compound  symmetry  system  theory  remark  atomic volume [Å3/atom]  expt.
Sn2S3Se  P3m1  -  optB88-vdW  -  24.6  -
T2-V5B2Si  -  +2.4% strain applied along the [100] axis  DFT (PBEsol)  -  11.2  unstrained V5B2Si (I4/mcm): volume = 11.38 Å³/atom (diffraction)
TiHfO4  F-43m  +0.5% biaxial strain in the (001) plane  r2SCAN meta-GGA  -  27.1  -
tetragonal ZrSi5N8  I-4  -  DFT (PBE)  -  10.7  -
orthorhombic ordered Ge0.375Si0.625  Amm2  -  GFN1-xTB (tight binding)  -  22.8  -
antifluorite Li2Se  -  (110) in-plane biaxial strain of +0.5%  r2SCAN meta-GGA  -  18.2  unstrained Li2Se (Fm-3m): volume = 18.05 Å³/atom (diffraction)
rock-salt YSb  Fm-3m  -  r2SCAN meta-GGA  -  29.9  volume = 29.28 Å³/atom (diffraction)
NbMo3S4Se4  P3m1  -  PBE+D3(BJ)  -  18.7  -
orthorhombic WNbSi2  Pmc21  -  MACE-MPA-0 (machine-learned potential)  -  14.8  -
hexagonal Cr6GaBi  P-6m2  -  DFT (PBE)  -  13.9  -
hcp Co  P63/mmc  -  r2SCAN meta-GGA  -  10.6  volume = 11.07 Å³/atom (diffraction)
LaYAl2O6  P4/mmm  -  DFT (PBE)  -  10.7  -
monoclinic Mo3Ti4N7  C2/m  -  r2SCAN meta-GGA  -  9.8  -
tetragonal InAgO  P4/mmm  -  SevenNet-0 (machine-learned potential)  doubtful: it relaxed to a cell whose proportions differ from the given one's by over 8%  17.3  -
tetragonal TiO2  P42/nmc  P = 16 GPa  LAK  -  9.3  TiO2 (P42/mnm) at ambient pressure: volume = 10.41 Å³/atom (diffraction)
zinc-blende GaSb  F-43m  -  PET-OMAD-S (machine-learned potential)  -  28.5  -
orthorhombic Mo2Ni6Ge3  Pmmn  -  DFT (PBE)  -  12.8  -
orthorhombic Na2Si2O5  Ccc2  -  MACE-MPA-0 (machine-learned potential)  -  14.2  Na2Si2O5 (P21/c): volume = 12.80 Å³/atom (diffraction)
FeCoPtNi  Pmmm  at 6 GPa  EAM (force field)  -  11.4  -
orthorhombic VFeO2F2  Pmc21  -  PBE+U  -  11.5  -
diamond (C)  -  -  DFT-LDA  -  5.5  volume = 5.67 Å³/atom (313 K, diffraction)
orthorhombic W2O5  Cmmm  (001) in-plane biaxial strain of -0.5%  rev-vdW-DF2  -  12.9  -
Zn4S3Se  P3m1  -  DFT (PBEsol)  -  20.0  -
GaAlP2  P-4m2  -  DFT (PBE)  -  20.9  -
Ca2TiMnO6  Fm-3m  -  SevenNet-0 (machine-learned potential)  not the ground state  11.3  -
ScOH  Fddd  -  MACE-MPA-0 (machine-learned potential)  -  11.2  -
orthorhombic Ru4RhCo3  Pmm2  (001) in-plane biaxial strain of +1%  SevenNet-l3i5 (machine-learned potential)  -  13.0  -
orthorhombic Pb2ZrSnO6  Pmm2  -  MACE-MPA-0 (machine-learned potential)  -  14.8  -
orthorhombic Hf2Mo2CN  Cmmm  -  DFT (PBEsol)  -  13.7  -
cubic perovskite CsPbBr3  -  +1.6% strain applied along the [111] axis  DFT (PBE)  -  43.5  unstrained CsPbBr3 (Pm-3m): volume = 40.45 Å³/atom (diffraction)
hexagonal YPdAl  -  (11-20) in-plane biaxial strain of -1%  PET-OMAD-S (machine-learned potential)  -  19.2  -
rhombohedral Sc2O3  R-3c  -  PET-OMAD-S (machine-learned potential)  -  11.5  Sc2O3 (Ia-3): volume = 11.89 Å³/atom (296 K, diffraction)